Simulation summary

We ran PBEsol on tetragonal VPd5As (No. 123) and found that its density of states within about 0.2 eV of the Fermi level is 0.845 states/eV per atom, its spin polarisation near the Fermi level is 61.60 %, its largest spin moment on one atom is 1.586 μB, its magnetocrystalline anisotropy (positive for an easy axis) is 0.040 meV/atom, its magnetocrystalline anisotropy per volume (positive for an easy axis) is 0.421 MJ/m³ and its orbital moment of the most magnetic element is 0.025 μB.

When β-BiI (No. 12) is calculated with r2SCAN, the calculated smallest direct gap is 0.976 eV. Measurements on BiI (C2/m) find a band gap of 0.14 eV (ARPES on cleaved).

When trigonal S (No. 154) is calculated with B3LYP, the calculated band gap is 3.74 eV. Experiment gives S (Fddd) a band gap of 2.6 eV (300 K).

We ran PET-OMat-S (machine-learned potential) on Sc6In2N (Fm-3m) and found that its volume is 20.5 Å³/atom.

We ran MACE-MPA-0 (machine-learned potential) on orthorhombic Sc2TaFe2 (No. 65) and found that its energy of formation is -0.14 eV/atom.

When monoclinic PdAu2In6 (No. 12) (C2/m ordering) is calculated with r2SCAN, the energy of formation is -0.37 eV/atom.

We ran WC on cubic Y2Pt6B (No. 225) (constrained to the Sc2Pt6B lattice) and found that its density of states within about 0.2 eV of the Fermi level is 0.634 states/eV per atom.

We ran r2SCAN on orthorhombic Ag2HgSiS2Te2 (No. 39) and found that its density is 5.728 g/cm³, its mean distance to the nearest neighbour is 2.394 Å, its lattice constant a is 9.180 Å, its lattice constant b is 8.686 Å, its lattice constant c is 11.11 Å and its mean distance from the Si site to its 4 nearest neighbours is 2.333 Å.